First-principles data

We ran PBEsol0 on BaCa2OSb2Sr (space group I4mm) (-1.2% biaxial strain in the (001) plane) and found that its computed direct band gap is 1.759 eV, its E_strained − E_unstrained is 2.921 meV per atom and its average of the two in-plane principal stresses (tension taken as positive) is -1.408 GPa.
We ran r2SCAN+D3(BJ)-ATM on rhombohedral BiAlO3 (space group R3c) and found that its computed direct band gap is 3.508 eV.
We ran HSE06 on PbCd2ZnSe4 (space group Pm) (-2.4% biaxial strain in the (001) plane) and found that its computed direct band gap is 2.033 eV, its E_strained − E_unstrained is 5.514 meV per atom and its average of the two in-plane principal stresses (tension taken as positive) is -1.338 GPa.
We ran DSH on Ag2HfLiNaS4 (space group P-42m) and found that its computed direct band gap is 4.715 eV.
When Al2In2P3Sb (space group R3m) is calculated with mBEEF, the computed direct band gap is 0.990 eV.
When B2PSb (space group P-4m2) is calculated with HSE06, the computed direct band gap is 1.294 eV.
We ran PBEsol+D3(BJ) on AsCl5Rb2 (space group I4mm) (on the lattice of Rb2AsBr5) and found that its computed direct band gap is 3.432 eV.
When K3RbS2 (space group P-4m2) (on the lattice of CsK3S2) is calculated with r2SCAN, the computed direct band gap is 2.519 eV.
We ran HSE12+SOC on SnGeSi (space group C2/m) and found that its computed direct band gap is 0.988 eV.
We ran rMGGAC on B3 BeS and found that its computed direct band gap is 6.655 eV.
When rock-salt ClNa (+1.6% biaxial strain in the (110) plane) is calculated with HSE06, the computed direct band gap is 6.410 eV. Experimentally, unstrained ClNa (Fm-3m) has an optical gap of 7.9 eV (lowest absorption peak).
We ran evGW@r2SCAN on C4MgN4S4Zn (space group I-4) and found that its computed direct band gap is 7.787 eV.
We ran PBE0 on AlGaN3Sc (space group I4mm) (+4.5% biaxial strain in the (110) plane) and found that its computed direct band gap is 2.839 eV.
We ran HSE06 on CdSeTe4Zn4 (space group R3m) (-2.4% biaxial strain in the (10-10) plane) and found that its computed direct band gap is 1.229 eV, its E_strained − E_unstrained is 9.318 meV per atom and its average of the two in-plane principal stresses (tension taken as positive) is -2.182 GPa.
We ran TASK on Cs2RbAsF6 (space group Fm-3m) and found that its computed direct band gap is 6.014 eV.
When Sr3VPO8 (space group R3m) is calculated with HSE06, the computed direct band gap is 5.703 eV, the harmonic mean of the directional hole effective masses is 2.441 m₀, the Voigt–Reuss–Hill shear modulus is 37.44 GPa, the E_VRH is 98.27 GPa, the C11 is 129.5 GPa and the C12 is 58.32 GPa.